{"formula": "InYCO", "sg": "R-3m", "xc": "DFT-PBEsol", "calculated Eg (direct) [eV]": 0.483}
{"formula": "BaTaBiO6", "sg": "P312", "xc": "DFT-PBEsol", "static k value": 16.3}
{"formula": "Cu2CaSiSe4", "sg": "I-42m", "xc": "DFT-PBEsol", "remark": "without LO-TO splitting", "top zone-centre optical mode [cm^-1]": 408}
{"formula": "molybdenum vanadium selenide (MoVSe4)", "sg": "P-6m2", "xc": "SCAN", "remark": "doubtful: it includes the strain energy of another functional's geometry", "E_f [eV/atom]": -0.75}
{"formula": "Ti-Ni compound Ti2Ni3", "sg": "C2/m", "xc": "DFT (r2SCAN)", "volumetric mass density [g cm⁻³]": 7.209, "average nearest-neighbor distance ⟨dNN⟩ [Å]": 2.466, "unit-cell edge length a [Å]": 8.182, "unit-cell parameter b [Å]": 3.582, "lattice constant c [Å]": 5.838, "β (conventional cell) [°]": 133.0}
{"formula": "Mo-Ru-Ni compound Mo2Ru3Ni", "sg": "P-6m2", "xc": "DFT-PBEsol", "D(E) averaged from about 0.2 eV below to about 0.2 eV above EF [states/eV per atom]": 1.147, "spin polarisation in the vicinity of the Fermi level [%]": -9.58, "Hill-averaged shear modulus GH [GPa]": 117.6, "Young's modulus E in the Hill approximation [GPa]": 310.1, "elastic stiffness c11 [GPa]": 439.5, "elastic stiffness c12 [GPa]": 220.9}
{"formula": "Ti-Pt compound Ti3Pt4", "sg": "I4/mmm", "case": "+0.8% uniaxial deformation along [100]", "xc": "PET-MAD-S 1.6 (machine-learned potential)", "E_strain [meV/atom]": 0.072, "σ (uniaxial, tension positive) [GPa]": 0.212}
{"formula": "Al2BP3", "sg": "Imm2", "case": "(001)-plane biaxial strain: +2.25%", "xc": "DFT-PBEsol", "unit-cell edge length a [Å]": 3.665, "unit-cell parameter b [Å]": 11.18, "lattice constant c [Å]": 5.151, "volumetric mass density [g cm⁻³]": 2.481, "average nearest-neighbor distance ⟨dNN⟩ [Å]": 2.130, "minimum distance from Al to its nearest neighbors [Å]": 2.344}
{"formula": "zirconium carbide (Zr4C5)", "sg": "I4/m", "xc": "MACE-MPA-0 (machine-learned potential)", "mean atomic volume [A^3/atom]": 14.8}
{"formula": "Sc-Ti-Cu compound Sc2TiCu3", "sg": "Cmmm", "xc": "DFT (r2SCAN)", "net magnetic moment μ [μB per atom]": 0.21}
{"formula": "wolframite-type WMgO4", "sg": "P2/c", "xc": "PET-OMAD-S (machine-learned potential)", "mean atomic volume [A^3/atom]": 11.0, "expt.": "volume = 11.00 Å³/atom (diffraction)"}
{"formula": "Si7Ge9", "sg": "P3m1", "case": "+2.4% uniaxial deformation along [0001]", "xc": "evGW@r2SCAN", "calculated Eg (direct) [eV]": 1.239}
{"formula": "BaPb2", "sg": "P-3m1", "xc": "MACE-MPA-0 (machine-learned potential)", "mean atomic volume [A^3/atom]": 37.8}
{"formula": "Al2SeSBr2", "sg": "P-1", "xc": "rVV10", "remark": "doubtful: it relaxed to a cell whose proportions differ from the given one's by over 8%", "bulk modulus B [GPa]": 18}
{"formula": "Fe2Ir2CaSrGe4", "sg": "C222", "xc": "hybrid DFT (HSE06)", "net magnetic moment μ [μB per atom]": 0.65}
{"formula": "K2CdFCl3", "sg": "Immm", "xc": "SevenNet-l3i5 (machine-learned potential)", "θD from the mean sound velocity [K]": 216.6}
{"formula": "zirconium hafnium selenide (ZrHfSe4)", "sg": "C2/m", "xc": "DFT (LDA)", "calculated Eg (direct) [eV]": 0.317}
{"formula": "KNa2CdH5", "sg": "Immm", "case": "on the lattice of KNa2MgH5", "xc": "PBE0-1/3", "calculated Eg (direct) [eV]": 4.330}
{"formula": "PbSb2SnO6", "sg": "R3", "xc": "hybrid DFT (HSE06)", "min. optical phonon freq. at Γ (imag. as negative) [cm^-1]": 51.02}
{"formula": "K2NaAg3Sb2", "sg": "R-3m", "xc": "hybrid DFT (HSE06)", "calculated Eg (direct) [eV]": 1.530}
{"formula": "magnesium zinc oxide (Mg4ZnO5)", "sg": "R-3m", "case": "(0001)-plane biaxial strain: +1.6%", "xc": "hybrid DFT (HSE06)", "calculated Eg (direct) [eV]": 5.163}
{"formula": "HgAt2", "sg": "P42/nmc", "xc": "HSE06+D3", "calculated Eg (direct) [eV]": 1.220}
{"formula": "Mg4RhAg", "sg": "P4/mmm", "xc": "DFT-PBEsol", "min. optical phonon freq. at Γ (imag. as negative) [cm^-1]": 63.99}
{"formula": "hafnium zirconium titanium arsenide (HfZrTi2As2)", "sg": "I4mm", "xc": "DFT-PBEsol", "mean atomic volume [A^3/atom]": 17.0}